At the PBEsol level, tungsten vanadium carbide (W2V3C5) (I-4m2) (on the lattice of W2Si3C5) shows an electronic density of states near the Fermi level (within about 0.2 eV) of 0.597 states/eV per atom.
At the PET-OMat-S (machine-learned potential) level, Ti6AlBSb (P-6) (remark: without LO-TO splitting) shows a highest phonon wavenumber at q = 0 (without LO–TO splitting) of 548 cm-1.
At the PBEsol level, 3C-silicon carbide (-0.75% uniaxial strain along [110]) shows an atomic volume of 10.3 A^3/atom. In experiments on unstrained SiC (F-43m), the volume is 10.35 Å³/atom (diffraction).
At the revPBE level, normal spinel cobalt gallate (+2% uniaxial strain along [110]) shows a theoretical bandgap of 0.71 eV. In experiments on unstrained CoGa2O4 (spinel, Fd-3m), the optical gap is 3.55 eV (single crystal, pseudo-direct, optical absorption).
At the vdW-DF-cx level, TaMoSe4 (P2/m) shows an electronic density of states near the Fermi level (within about 0.2 eV) of 0.532 states/eV per atom.
At the PBE level, HgZnSTe (Pmm2) (+1.6% biaxial strain in the (001) plane) shows a first-shell Te bond distance (max.) of 2.829 angstrom and an out-of-plane strain normal to (001) of -2.003 %.
According to SevenNet-l3i5 (machine-learned potential), NaO3I (P213) has a formation enthalpy of -0.94 eV per atom. Experiment gives NaO3I (Pnma) a formation enthalpy of -481.8 kJ/mol (298.15 K, National Bureau of Standards evaluation of thermochemical measurements).
At the HSE06@PBE level, Li2ZrWO6 (R3) shows a theoretical smallest valence-to-conduction band gap at the same k-point of 5.106 eV.
According to AM05, Pt5InAs (P4/mmm) has an atomic volume of 16.1 A^3/atom.
According to LDA, zinc-blende ZnO has an atomic volume of 11.2 A^3/atom. Experimentally, ZnO (P63mc) has a volume of 11.90 Å³/atom (293 K, diffraction).
At the LDA level, TiAl3O6 (R3) (on the lattice of YAl3O6) shows an electronic density of states near the Fermi level (within about 0.2 eV) of 0.571 states/eV per atom, a spin polarization near E_F of 100 % and a maximum atom-resolved spin moment of 1.011 μB.
According to LAK, intermetallic MoCrAl (I4mm) has a theoretical bandgap of 0.00 eV.